rhombohedral Br2 C1 Y2 [R-3m]; r²SCAN+D3(BJ); lattice constant a 3.749 Å; lattice constant c 29.14 Å [experimental value: a = 3.755, c = 29.125 Å (3-layer polytype)]
monoclinic Cu1 S1 Sc1 Se1(100) surface [C2/m], 6.2 Å thick film; HISS; calculated smallest direct gap 2.140 eV
monoclinic C3 Ge1 Si3 Sn1 [C2], neutral C vacancy (VC) (site 4 of 4), 32-atom supercell, elemental reference states; r2SCAN; formation energy 2.5 eV
orthorhombic Co2 Ni1 Pd6 [Fmmm]; HSE06 (remark: doubtful: the cells may be in different spin or electronic states, so their differences needn't come from the stated change); density of states within about 0.2 eV of the Fermi level 0.298 states/eV per atom; spin polarisation near the Fermi level -34.84 %; largest spin moment on one atom 2.419 μB
trigonal F6 Sr1 V1 Zn1(11-20) surface [P312], 8.1 Å thick film; HSE06; electron affinity 2.3 eV
monoclinic C1 Cr2 Si2 Y2(100) surface [C2/m], 8.5 Å thick film; r2SCAN; density of states within about 0.2 eV of the Fermi level 0.493 states/eV per atom; spin polarisation near the Fermi level 30.23 %
tetragonal Ga1 Mg14 Sn1 [P4/mmm]; r2SCAN; density of states within about 0.4 eV of the Fermi level 0.380 states/eV per atom
MgZn5S2Se4 [Cm]; PBEsol; volume 22 Å³ per atom